Simulation summary

Q: What does GGA-PBEsol give for Pt5PdCo6 [Immm, #71] (+2.4% biaxial strain parallel to (001), zero out-of-plane strain)?
A: The net magnetization is 1.14 μB/atom.

Q: What does rev-vdW-DF2 give for BTe [Fmm2, #42] (remark: doubtful)?
A: The average electron effective mass is 0.30 m0.

Q: What does PET-OMat-S+D3(BJ) (machine-learned potential) give for HfSnPtSe6 [R3, #146] (under an applied pressure of 2 GPa)?
A: The mean atomic volume is 22.6 Å3/atom.

Q: What does PET-OMat-S (machine-learned potential) give for LaZn3Al [I4mm, #107]?
A: The isotropic shear modulus μ (Hill approximation) is 34.44 GPa, the modulus of elasticity (Hill average) is 88.19 GPa, the elastic modulus C11 is 119.7 GPa, the elastic modulus C12 is 27.94 GPa, the elastic modulus C13 is 54.00 GPa and the elastic modulus C33 is 90.60 GPa.

Q: What does rev-vdW-DF2 give for ordered W0.25Mo0.75S1.75Te0.25 [P3m1, #156] (remark: doubtful)?
A: The average electron effective mass is 0.46 m0.

Task: estimate the r²SCAN result for ZrTiN2 [C2] (-3% biaxial strain in the (010) plane).
Answer: mean atomic volume 10.4 Å3/atom

Task: estimate the GGA-PBEsol result for HfRh6Ga [P4/mmm, #123].
Answer: formation enthalpy -0.52 eV per atom

Q: What does r2SCAN+rVV10 give for C12H8AgN5O3 [C2, #5] (under an applied pressure of 4.5 GPa)?
A: The average electron effective mass is 1.69 m0.

Task: estimate the HSE06 result for Sn2Si2SbPAs2 [C2].
Answer: calculated energy gap 0.00 eV

Task: estimate the HSE06 result for TlF [P63/mmc] (remark: doubtful: it includes the strain energy of another functional's geometry).
Answer: relative energy E_rel (reference: Pbcm structure) 59.48 meV per atom

Q: What does r²SCAN give for ZnCuSn2O6 [R3]?
A: The crystal density is 6.829 g/cm^3, the average nearest-neighbor distance ⟨d_NN⟩ is 2.024 Å, the unit-cell parameter a is 5.267 Å, the cell length c is 14.04 Å and the average nearest-neighbor distance at the 3-coordinate Cu site is 2.032 Å.

Q: What does SG4 give for Pt2Ni2AgRu3 [Amm2, #38] (remark: doubtful: the average over energy may be far from the value at the Fermi level itself, and can even change the other way)?
A: The near-Fermi-level density of states (DOS, window half-width ≈ 0.4 eV) is 1.390 states/eV per atom.

Q: What does MACE-MPA-0 (machine-learned potential) give for InPbIO6 [P312, #149] (remark: without LO-TO splitting)?
A: The highest Γ-point phonon frequency is 630 cm-1.

Q: What does PET-OMat-S (machine-learned potential) give for Sc6P2SbAs3 [Cm, #8]?
A: The minimum optical phonon frequency ω_min at the Γ point (imaginary modes negative) is 99.78 cm-1.

Q: What does MACE-MPA-0 (machine-learned potential) give for Cd6HgTe7 [R3m, #160] (remark: without LO-TO splitting)?
A: The highest Γ-point phonon frequency is 151 cm-1.

Experimentally, unstrained PbSnO3 (Fd-3m) has a band gap of 2.8 eV (powder, UV-vis diffuse reflectance).
Q: What does HSE06 give for lead metastannate [C2/m, #12] (+1.5% biaxial strain parallel to (001), zero out-of-plane strain)?
A: The calculated E_g (direct) is 3.224 eV.

Q: What does MACE-MPA-0 (machine-learned potential) give for Ca2Ir3Pb [R-3m, #166]?
A: The formation enthalpy is -0.28 eV per atom.

Task: estimate the HSE06 result for Ga6NP5 [P3m1, #156] (under biaxial strain of -0.5% in the (0001) plane).
Answer: calculated E_g (direct) 0.408 eV

In experiments on unstrained ZnSnAs2 (chalcopyrite, I-42d), the band gap is 0.73 eV (at Γ).
Task: estimate the HSE06 result for chalcopyrite ZnSnAs2 [I-42d] (+2.4% uniaxial strain along [110], other dimensions held).
Answer: calculated E_g (direct) 0.524 eV, elastic strain energy 5.006 meV per atom and uniaxial stress (+ tensile, − compressive) 2.658 GPa

Experiment gives unstrained RuSn2 (I4/mcm) a = 6.389, c = 5.693 Å (diffraction).
Q: What does r²SCAN give for RuSn2 [I4/mcm, #140] (uniaxially strained by -1.6% along [100])?
A: The cell length c is 5.800 Å, the crystal density is 9.613 g/cm^3, the average nearest-neighbor distance ⟨d_NN⟩ is 2.777 Å, the minimum first-shell coordination distance d_min of Ru is 2.777 Å, the first-shell Ru bond distance (max.) is 2.900 Å and the average Poisson strain is 0.471 %.

Q: What does PET-OMAD-S (machine-learned potential) give for NbVRu3Si2 [R3m, #160]?
A: The mean atomic volume is 14.3 Å3/atom.

Task: estimate the r²SCAN result for ordered Sn0.6Si0.1Ge0.3 [Imm2, #44].
Answer: mean atomic volume 29.7 Å3/atom

Q: What does PET-OMat-S (machine-learned potential) give for Ir12FeCo2 [I4/m]?
A: The isotropic shear modulus μ (Hill approximation) is 186.7 GPa, the modulus of elasticity (Hill average) is 452.1 GPa, the elastic modulus C11 is 476.8 GPa, the elastic modulus C12 is 143.5 GPa, the elastic modulus C13 is 167.9 GPa and the elastic modulus C33 is 431.1 GPa.

Experimentally, BaTiO3 (P4mm) has a volume of 12.86 Å³/atom (diffraction).
Task: estimate the GGA-PBEsol result for tetragonal perovskite barium titanate.
Answer: mean atomic volume 12.7 Å3/atom

Q: What does r2SCAN+rVV10 give for NbSn2SSe5 [P3m1, #156]?
A: The near-Fermi-level density of states (DOS, window half-width ≈ 0.2 eV) is 0.275 states/eV per atom.

Task: estimate the r²SCAN result for InAlAs2 [P3m1] (-1% biaxial strain in the (11-20) plane).
Answer: elastic strain energy 2.106 meV per atom and avg. in-plane stress (+ = tension) -1.323 GPa

Task: estimate the MS2 result for CaAu2Se4 [I41/a, #88] (under an applied pressure of 1 GPa).
Answer: calculated energy gap 0.50 eV

Task: estimate the HSE06 result for MoIrRu3Ni3 [P-4m2, #115].
Answer: calculated energy gap 0.00 eV

Task: estimate the vdW-DF-cx result for Pt2B [Pnnm] (at 4 GPa).
Answer: near-Fermi-level density of states (DOS, window half-width ≈ 0.2 eV) 0.241 states/eV per atom

Task: estimate the MACE-MPA-0 (machine-learned potential) result for Fe2CoPt [P-6m2].
Answer: isotropic shear modulus μ (Hill approximation) 46.91 GPa, modulus of elasticity (Hill average) 128.7 GPa, elastic modulus C11 266.0 GPa, elastic modulus C12 159.5 GPa, elastic modulus C13 104.1 GPa and elastic modulus C33 249.7 GPa

Task: estimate the evGW@r2SCAN result for InB6As7 [R3, #146].
Answer: calculated energy gap 1.93 eV

Q: What does LDA give for ordered In0.2Al0.8Sb0.4As0.6 [I-4m2, #119]?
A: The Debye characteristic temperature from elastic data is 314.4 K.